Simulation summary

When Sr₂HfTaO₆ (P4/mmm, tetragonal) is calculated with r2SCAN+rVV10, the volume is 13.4 Å³ per atom.
When MgZnGeO₄ (I2₁2₁2₁, orthorhombic) is calculated with PBE, the volume is 12.6 Å³ per atom.
When ordered Sn₀.₅Ge₀.₅O₂ (P4̄2₁m, tetragonal) is calculated with PBE, the volume is 11.3 Å³ per atom.
We ran PBE on YNbO4 (P-4m2) (at 12 GPa) and found that its volume is 11.0 Å³ per atom. As measured, YNbO4 (C2/c) at ambient pressure has a volume of 12.36 Å³/atom (diffraction).
When epsilon-FeSi (P213) (at 16 GPa) is calculated with r²SCAN, the volume is 10.2 Å³ per atom.
When Pd (Fm3̄m, cubic) (-0.5% [111] uniaxial strain) is calculated with PBEsol, the volume is 14.5 Å³ per atom. Experiment gives unstrained Pd (Fm-3m) a volume of 14.75 Å³/atom (diffraction).
When Ba2SbNbTe6 (P-3m1) is calculated with r²SCAN, the volume is 37.0 Å³ per atom.
When V₂O₅ (Pbam, orthorhombic) is calculated with PBEsol, the volume is 13.9 Å³ per atom. Measurements on V2O5 (Pmmn) find a volume of 12.65 Å³/atom (diffraction).
When Li₂VNbO₆ (R3, rhombohedral) is calculated with PBEsol, the volume is 9.9 Å³ per atom.
We ran PBEsol on S (P3221) (remark: doubtful) and found that its volume is 24.9 Å³ per atom. When S (Fddd) is measured, the volume is 25.76 Å³/atom (298 K, diffraction).
We ran PBEsol on MoFe (Cmme, orthorhombic) (+2% [100] uniaxial strain) and found that its volume is 13.3 Å³ per atom.
We ran MACE-MPA-0+D3(BJ) (machine-learned potential) on ordered In₀.₅Ga₀.₂₅Al₀.₂₅Sb (Fmm2, orthorhombic) (-1.5% isotropic strain within the (001) plane) and found that its volume is 31.2 Å³ per atom.